Q: What does DFT-PBEsol give for Mn2AlPt in P4/mmm (remark: not the ground state)?
A: The volume is 13.0 Å³ per atom.

Task: estimate the MACE-MPA-0+D3(BJ) (machine-learned potential) result for C18H8N4O2 in P21/c (at 2 GPa).
Answer: volume 9.1 Å³ per atom
Measurements on C18H8N4O2 (P21/c) at ambient pressure find a volume of 10.16 Å³/atom (296 K, diffraction).

Q: What does DFT (LDA) give for Ni1 Pt1 Si2 Zr2 in R3m?
A: The volume is 17.0 Å³ per atom.

Task: estimate the MACE-MPA-0 (machine-learned potential) result for C2 Mg2 Nb1 Zr3 in P-6m2.
Answer: volume 18.2 Å³ per atom

Q: What does r²SCAN+D3(BJ) give for C10H8N2 in P21/c (at 3 GPa)?
A: The volume is 8.6 Å³ per atom.
In the lab, C10H8N2 (P21/c) at ambient pressure shows a volume of 10.67 Å³/atom (100 K, diffraction).

Q: What does DFT-PBEsol give for Ir1 Ni3 Si5 Zr3 in R3m?
A: The volume is 16.0 Å³ per atom.

Task: estimate the DFT-PBEsol result for Ni6 Ti7 in R-3m (-0.75% biaxial strain in the (0001) plane).
Answer: volume 13.1 Å³ per atom

Task: estimate the HSE06+D3(BJ) result for 2H-TaS2 in P63/mmc (+1% biaxial strain in the (0001) plane).
Answer: volume 18.3 Å³ per atom
In the lab, unstrained TaS2 (P63/mmc) shows a volume of 19.18 Å³/atom (diffraction).

Task: estimate the PET-OMat-S (machine-learned potential) result for F3 In1 Ni1 in Pm-3m.
Answer: volume 14.2 Å³ per atom

Q: What does HSEsol give for NiAs-type vanadium(II) sulfide in P63/mmc?
A: The volume is 12.5 Å³ per atom.
In experiments on it, the volume is 14.21 Å³/atom (diffraction).

Q: What does rev-vdW-DF2 give for Cl1 I1 Sn1 in Pnma?
A: The volume is 31.1 Å³ per atom.

Task: estimate the HSE06+D3(BJ) result for TaTe2 (tantalum(IV) telluride) in Fmm2.
Answer: volume 24.8 Å³ per atom
When TaTe2 (C2/m) is measured, the volume is 26.32 Å³/atom (diffraction).

Task: estimate the DFT-r2SCAN result for TaMn2AlB4 in Pmmm.
Answer: volume 9.6 Å³ per atom

Q: What does SevenNet-l3i5+D3(BJ) (machine-learned potential) give for CuAlSSe in Cc (P1 order with 67% unlike pairs)?
A: The volume is 19.6 Å³ per atom.

Q: What does DFT-PBEsol give for B4 N1 P2 Sb1 in Pm?
A: The volume is 11.6 Å³ per atom.

Task: estimate the PET-OMat-S (machine-learned potential) result for Al1 As1 In1 P1 in Pmm2 (+3% uniaxial strain along [001]).
Answer: volume 25.1 Å³ per atom

Task: estimate the DFT-PBEsol result for Cu3 Ti2 in P4/nmm.
Answer: volume 13.3 Å³ per atom
In the lab, Cu3 Ti2 (P4/nmm) shows a volume of 13.67 Å³/atom (diffraction).

Q: What does DFT-PBEsol give for Cd1 F6 Mg1 Tl2 in P4/mmm (at 3 GPa)?
A: The volume is 14.8 Å³ per atom.

Task: estimate the DFT-PBEsol result for PdPtNi4B2 in Amm2 (+0.8% biaxial strain in the (001) plane).
Answer: volume 10.3 Å³ per atom

Q: What does DFT-PBEsol give for Ge3SiC2 in Cm (at 5 GPa)?
A: The volume is 14.1 Å³ per atom.

Task: estimate the DFT-PBEsol result for Rb2SnPo2 in Ibam.
Answer: volume 47.0 Å³ per atom

Task: estimate the DFT-r2SCAN result for TiAlO3 in Pnma (-3% uniaxial strain along [010]).
Answer: volume 8.8 Å³ per atom

Q: What does r²SCAN+D3(BJ) give for C2H4N2Te2 in P21/c?
A: The volume is 16.0 Å³ per atom.

Task: estimate the r²SCAN+rVV10 result for B2Se3 (diboron triselenide) in P3121.
Answer: volume 21.4 Å³ per atom

Task: estimate the PET-OMat-S (machine-learned potential) result for Ga6Se3S2 in R-3m.
Answer: volume 20.9 Å³ per atom

Task: estimate the HSE06+D3 result for CTe2 in Pbcn (at 1 GPa).
Answer: volume 32.4 Å³ per atom

Q: What does rev-vdW-DF2 give for Hf4 S8 Te2 Zr1 in C2/m (at 2 GPa)?
A: The volume is 22.9 Å³ per atom.

Task: estimate the DFT-r2SCAN result for Pt2 Si3 in P63/mmc.
Answer: volume 15.9 Å³ per atom

Task: estimate the PET-OMat-S (machine-learned potential) result for Ni1 P1 V6 in P3.
Answer: volume 12.5 Å³ per atom

Task: estimate the HSE06+D3(BJ) result for C8H8I4 in P21/c.
Answer: volume 14.9 Å³ per atom

Q: What does HSE12 give for Sr2Ag2PSb in P-6m2 (at 2 GPa)?
A: The volume is 25.1 Å³ per atom.

Q: What does vdW-DF3-opt1 give for Sr2Rh2GeSi in P4mm (-3% biaxial strain in the (001) plane)?
A: The volume is 23.2 Å³ per atom.